* MgLiBi in F-43m, (110) surface, 4.6 Å film: DFT-PBE (remark: doubtful: the cells may differ in a second way, such as a distortion that only some of them made, so their differences needn't come from the stated change) E_vac − E_VBM 4.26 eV
* SnGeCr2Te6, sheet: PW91 (remark: doubtful) E_vac − E_VBM 4.72 eV
* orthorhombic perovskite SZO (001) surface in #62, 8.6 Å thick film: WC E_vac − E_VBM 5.77 eV
* thallous oxide, neutral O-site vacancy in a sheet, supercell of 36 atoms: hybrid DFT (HSE06) E_vac − E_VBM 3.93 eV
* Sb2Te3 in Pnma, sheet, 2 layers: PBE+D3(BJ) E_vac − E_VBM 4.60 eV
* ZnCl2 in R-3m, sheet, 4 layers: r2SCAN+rVV10 E_vac − E_VBM 8.17 eV
* Ga2Al3P2As3 (11-20) surface in #160, 4.0 Å thick film: DFT-PBE E_vac − E_VBM 5.70 eV
* stannic oxide (0001) surface in #154, 10.4 Å thick film: hybrid DFT (HSE06) E_vac − E_VBM 8.51 eV; vs expt.: SnO2 (rutile, P42/mnm): ionisation energy = 8.5 eV
* IGZO (11-20) surface in #160, 5.0 Å thick film: DFT-PBE E_vac − E_VBM 5.87 eV
* Pb2OFCl (110) surface in #67, 5.3 Å thick film: hybrid DFT (HSE06) E_vac − E_VBM 6.17 eV
* magnesium tin nitride (11-20) surface in #156, 6.8 Å thick film: hybrid DFT (HSE06) E_vac − E_VBM 5.90 eV
* GeSSe, two-dimensional crystal: RPBE+D3 (remark: doubtful) E_vac − E_VBM 5.60 eV